DFT results

[r2SCAN] FrYTe2 [P63/mmc]: heat of formation = -1.64 eV per atom
[Stillinger-Weber (force field)] Cd₃Hg₂S₄Te [R3m, no. 160]: Voigt–Reuss–Hill shear modulus = 28.26 GPa, VRH Young's modulus = 73.08 GPa, elastic constant C11 = 97.67 GPa, elastic constant C12 = 38.00 GPa, elastic constant C13 = 38.12 GPa, elastic constant C33 = 105.8 GPa
[rVV10] Hf2ZrTiS8 [Pm]: volume per atom = 22.3 Å^3/atom
[rVV10] Mg2Pb3 [R-3m], +2.4% shear strain between [0001] and [11-20]: computed E_gap = 0.00 eV
[MS-B86bl] PbGe₂Si₇ [R3m, no. 160]: density of states within about 0.2 eV of the Fermi energy = 0.101 states/eV per atom
[PBEsol] NbP₄ [C2/c, no. 15]: heat of formation = -0.43 eV per atom
[WC] Ca3Mg [Pm-3m] (remark: doubtful): mean Fermi speed = 3.235 10⁵ m/s
[PET-OMAD-S (machine-learned potential)] YNbN2 [P63/mmc], +4.5% biaxial strain in the (0001) plane, other dimensions held: E_strain = 76.38 meV atom⁻¹, ⟨σ∥⟩ (tension positive) = 21.16 GPa
[PBEsol] MgCd₅S₆ [C222, no. 21]: ε(0) = 9.1
[PBEsol+DMFT] LuNi₂Si₂ [I4/mmm, no. 139]: computed E_gap = 0.00 eV
[r2SCAN+D3(BJ)] LaH2I [P-3m1], +3.6% shear strain between [11-20] and [0001] (remark: without LO-TO splitting): highest phonon wavenumber at q = 0 (without LO–TO splitting) = 1051 1/cm
[r2SCAN] GaSc₂In₂N₅ [C2/m, no. 12]: Voigt–Reuss–Hill shear modulus = 121.7 GPa, VRH Young's modulus = 303.8 GPa, Poisson's ratio from the Hill-averaged bulk and shear moduli = 0.248, aggregate compressional wave velocity VP = 7.428 km/s, transverse sound velocity vt of the polycrystalline aggregate = 4.300 km/s
[OFR2] Pd₅Ni [P4/mmm, no. 123]: density of states within about 0.2 eV of the Fermi energy = 1.466 states/eV per atom, spin polarisation of the electronic states near the Fermi level = -34.10 %, highest spin moment of any atom = 0.948 μ_B
[PBEsol] Sr₂Mg₂Ag₄AlIn₃ [Cm, no. 8]: bulk elastic modulus = 52 GPa
[HSE06] Ir2CoCuAl4 [C222]: total magnetic moment per atom = 0.24 Bohr magnetons per atom
[TPSS] Zr₂Co [I4/mcm, no. 140] (remark: doubtful: it includes the strain energy of another functional's geometry): heat of formation = -0.25 eV per atom [experiment: formation enthalpy = -79.3 kJ/mol (by direct synthesis calorimetry)]
[r2SCAN] Mg₆Cu₂AuBi₃ [Immm, no. 71] (remark: without LO-TO splitting): highest phonon wavenumber at q = 0 (without LO–TO splitting) = 256 1/cm
[OFR2] IrNiSi4 [R-3m]: density of states within about 0.2 eV of the Fermi energy = 0.207 states/eV per atom
[HSE06] PbMgSSe [C2/m]: computed E_gap = 1.46 eV
[PBEsol] LiHfPtGa [F4̄3m, no. 216]: electron effective mass = 1.74 m_0
[HSE06] Ti₄NiPd [P4/mmm, no. 123]: volume per atom = 15.1 Å^3/atom
[HSE06] YSc₂In₃Se₆ [C2/m, no. 12]: mh* (harmonic average over directions) = 0.212 m_0, formation energy referenced to the R3̄m phases of ScInSe₂ and YInSe₂ = 5.123 meV atom⁻¹
[LDA] Sb₂Se₂Te [R3̄m, no. 166], -2% strain applied along the [112̄0] axis: computed E_gap = 0.00 eV
[GAM] RbNaZn₂As₂ [P3̄m1, no. 164] (remark: without LO-TO splitting): highest phonon wavenumber at q = 0 (without LO–TO splitting) = 213 1/cm
[PBEsol] Mg3V2O8 [Cmce], +3.6% uniaxial strain along [001], other dimensions held: ε(0) = 10.3 [experiment: unstrained Mg3V2O8 (orthorhombic, Cmce): static permittivity = 9.1 (ceramic, microwave frequency, sintered at 1050 C)]
[PBEsol+DMFT] cubic perovskite BaMoO₃, biaxially strained by +3.6% in the (001) plane: largest paramagnetic-state d-shell local moment at long times = 0.779 μ_B, maximum equal-time d-shell moment = 1.853 μ_B, quasi-particle mass in units of the bare band mass = 1.822
[rev-vdW-DF2] α-N [Pa-3], at 1.5 GPa (remark: doubtful: the result may have an error that comes from the set-up or the analysis): lowest zone-center optical phonon frequency (negative if imaginary) = -56.12 1/cm
[r2SCAN] MgSn₂ [R32, no. 155] (remark: doubtful): density of states within about 0.2 eV of the Fermi energy = 0.451 states/eV per atom, intraband plasma energy for polarisation parallel to the c axis = 6.563 eV
[MACE-MPA-0 (machine-learned potential)] ordered Zn₀.₈Hg₀.₂O [I4/m, no. 87]: volume per atom = 11.2 Å^3/atom
[HSE06+D3(BJ)] GaClBr₂ [P1, no. 1]: volume per atom = 25.6 Å^3/atom
[optB86b-vdW] Au2Br3Cl [Pm], at 4 GPa (remark: doubtful): density of states within about 0.2 eV of the Fermi energy = 0.540 states/eV per atom
[PBEsol] HfInN₂ [P4/mmm, no. 123]: density of states within about 0.4 eV of the Fermi energy = 0.277 states/eV per atom, highest Gamma-point phonon wavenumber of the calculated cell = 493.7 1/cm, formation energy referenced to the Fm3̄m phases of HfN and InN = 196.6 meV atom⁻¹